orthorhombic lead hafnate (PbHfO3) (space group #38)
functional: DFT-PBE
mean atomic volume: 15 Å^3/atom
measured: PbHfO3 (Pbam): volume = 13.97 Å³/atom (diffraction)

monoclinic Al4S3Se3 (space group #10), +1.5% uniaxial strain along [100], other dimensions held
functional: PBEsol+D3(BJ)
computed direct gap E_g,dir: 0.620 eV

orthorhombic HgMgSeTe (space group #25)
functional: MS2
ΔE_f: -0.6 eV atom⁻¹

trigonal W4SSe7 (space group #156), -1.2% biaxial strain in the (0001) plane
functional: PBE+D3(BJ)
strain along the (0001) plane normal: 0.466 %

tetragonal platinum(II) oxide (PtO) (space group #131)
functional: DFT-r2SCAN
theoretical density: 13.61 g/cm^3
average distance from each atom to its closest neighbor: 2.045 Å
lattice parameter along the a axis: 3.124 Å
c: 5.280 Å
⟨d⟩ from the O site to its 4 NNs: 2.045 Å
measured: density = 14.1 g/cm³ (tetragonal, 298 K), a = 3.05, c = 5.35 Å (PtS type)

trigonal Na2F (space group #164)
functional: PET-OMat-S (machine-learned potential)
remark: without LO-TO splitting
highest phonon wavenumber at q = 0 (without LO–TO splitting): 220 1/cm

PtCo3GeSi3 (space group R3)
functional: DFT-r2SCAN
remark: doubtful: it includes the strain energy of another functional's geometry
ΔE_f: -0.3 eV atom⁻¹

monoclinic Ga3InO6 (space group #8)
functional: DFT-PBEsol
remark: doubtful
lattice parameter along the a axis: 11.46 Å
c: 6.750 Å

orthorhombic GeSiO4 (space group #65), at 3 GPa
functional: DFT-r2SCAN
computed direct gap E_g,dir: 4.086 eV

CoPdO2 delafossite, +2.4% uniaxial strain along [11-20]
functional: PW91
remark: doubtful
average DOS within approximately ±0.2 eV of the Fermi level: 0.191 states/eV per atom

W3MoSe8 (space group P-6m2), -0.75% uniaxial strain along [1-100]
functional: GFN1-xTB (tight binding)
computed energy gap: 1.1 eV

B2 thallium chloride
functional: HSE06@PBE
computed energy gap: 2.6 eV
measured: band gap = 3.2 eV (single crystal, luminescence excitation spectra)

monoclinic InYB2N4 (space group #10)
functional: PET-MAD-S 1.6 (machine-learned potential)
ΔE_f: -1.0 eV atom⁻¹

rhombohedral germanium telluride, -1% biaxial strain in the (11-20) plane
functional: DFT-PBE
minimum optical phonon frequency ω_min at the Γ point (imaginary modes negative): 89.67 1/cm

Al2B2N3As (space group Pmm2)
functional: rVV10
remark: without LO-TO splitting
highest phonon wavenumber at q = 0 (without LO–TO splitting): 1105 1/cm

orthorhombic AuIn3P4 (space group #47)
functional: PET-MAD-S 1.6 (machine-learned potential)
remark: without LO-TO splitting
highest phonon wavenumber at q = 0 (without LO–TO splitting): 208 1/cm

cubic platinum silicide (PtSi) (space group #221)
functional: DFT-r2SCAN
average DOS within approximately ±0.2 eV of the Fermi level: 0.302 states/eV per atom
mean carrier speed at the Fermi energy: 10.50 10⁵ m/s

tin selenide (SnSe), isolated sheet, +2.4% biaxial strain in its plane
functional: DFT (LDA)
minimum optical phonon frequency ω_min at the Γ point (imaginary modes negative): 45.37 1/cm

C15 LaNi2 (space group Fd-3m), +0.5% biaxial strain in the (111) plane
functional: MACE-MPA-0 (machine-learned potential)
remark: without LO-TO splitting
highest phonon wavenumber at q = 0 (without LO–TO splitting): 192 1/cm

TaNbP2 (space group Pmm2)
functional: DFT-PBEsol
theoretical density: 8.959 g/cm^3
average distance from each atom to its closest neighbor: 2.521 Å
lattice parameter along the a axis: 3.290 Å
unit cell dimension b: 3.319 Å
c: 5.700 Å
⟨d⟩ from the P site to its 6 NNs: 2.523 Å

ZrTa2 (space group I4/mmm)
functional: DFT-PBEsol
minimum optical phonon frequency ω_min at the Γ point (imaginary modes negative): 138.9 1/cm

monoclinic AlB7N6P2 (space group #6)
functional: optB88-vdW
mean atomic volume: 12 Å^3/atom

CdI2-type hafnium diselenide
functional: HSE06@PBE
computed direct gap E_g,dir: 2.275 eV
measured: smallest direct gap = 2.02 eV (1T, reflectivity)

orthorhombic NiFeB (space group #46)
functional: DFT-PBE
average DOS within approximately ±0.2 eV of the Fermi level: 0.778 states/eV per atom
spin polarization ratio near the Fermi energy: -34.37 %
largest on-site spin moment: 1.899 Bohr magnetons